Computed values

Task: estimate the vdW-DF-cx result for ordered Sn0.2Si0.3Ge0.5 (Imm2) (uniaxial [010] strain of +3%, laterally clamped).
Answer: calculated band gap 0.00 eV

Q: What does HSE06@PBE give for ordered Ga1.5In0.5O3 (Cm)?
A: The calculated band gap is 3.28 eV.
Experimentally, Ga1.5In0.5O3 (alloy) has a band gap of 4.55 eV (film).

Q: What does HSE06@PBE give for K2SrSnBr6 (P4/m) (at 4 gigapascals)?
A: The calculated band gap is 1.96 eV.

Task: estimate the WC result for a sheet of ZrSeTe.
Answer: calculated band gap 0.44 eV

Task: estimate the HSE06@PBE result for clinopyroxene magnesium metagermanate (C2/c).
Answer: calculated band gap 4.17 eV
In experiments on MgGeO3 (Pbca), the optical gap is 5.68 eV (polycrystal, 295 K, diffuse reflectance).

Q: What does HSE06@PBE give for a sheet of MoSSe (+3% biaxial strain in its plane)?
A: The calculated band gap is 1.45 eV.

Q: What does WC give for Sc2YGaN4 (Pmmm) (constrained to the Sc2InGaN4 lattice)?
A: The calculated band gap is 0.39 eV.

Q: What does GW (G₀W₀@LDA) give for rocksalt calcium sulfide (Fm-3m) (at 2 gigapascals)?
A: The calculated band gap is 4.13 eV.
In experiments on CaS (Fm-3m) at ambient pressure, the band gap is 4.4 eV (indirect).